First-principles data

Compound & Symmetry & Method & Result & observed \\
\hline
ilmenite NaBiO3 & R-3 & HSE06 & calculated least direct gap 2.73 eV; calculated band gap with spin-orbit coupling 2.67 eV & band gap = 2.53 eV \\
GdMgAu2 & Fm-3m & PBE & density 11.13 g/cm³; energy above competing phases -21 meV/atom; cohesive energy 3.58 eV/atom; states at Fermi level 0.60 per eV per atom & - \\
rhombohedral Pt4Yb3 & R-3 & r2SCAN & density 15.48 g/cm³; energy above competing phases 66 meV/atom; cohesive energy 5.22 eV/atom; states at Fermi level 1.99 per eV per atom & - \\
monoclinic BCsO6Si2 & Cc & HSE06 & calculated band gap 5.8 eV & - \\
trigonal As3BaKMg3 & P3m1 & r2SCAN+rVV10 & calculated band gap 0.9 eV & - \\
tetragonal HfMn5Ni & I4mm & r2SCAN & formation energy -0.1 eV/atom & - \\
tetragonal BaGd2O5Pd & P4/mbm & r2SCAN & volume 14 Å³/atom & volume = 14.25 Å³/atom (diffraction) \\
orthorhombic ClNO3 & Cmc21 & r2SCAN+D4 & density 2.02 g/cm³; energy above competing phases 58 meV/atom & - \\
hexagonal ordered Ba0.5Sr0.5F2 & P-6 & r2SCAN & magnetic moment 0.0 μB/atom & - \\
trigonal AlCu3Li2 & P-3m1 & r2SCAN & magnetic moment 0.0 μB/atom & - \\
hexagonal Mn3NaP4Ru3 & P-6m2 & PBE & density 6.89 g/cm³; energy above competing phases 43 meV/atom; cohesive energy 4.79 eV/atom; states at Fermi level 0.47 per eV per atom & - \\
tetragonal Ge2InNd2 & P4/mbm & r2SCAN & formation energy -0.8 eV/atom & - \\
tetragonal AgBS4Si & I-4 & r2SCAN & density 3.50 g/cm³; energy above competing phases 25 meV/atom; cohesive energy 4.15 eV/atom & - \\
GdMg5Cu2 & Immm & r2SCAN & magnetic moment 0.0 μB/atom & - \\
tetragonal Cs2F6MnZn & P4/mmm & r2SCAN & magnetic moment 0.0 μB/atom & - \\
tetragonal H4K2PdRb2 & I4/mmm & r2SCAN+rVV10 & calculated band gap 1.1 eV & - \\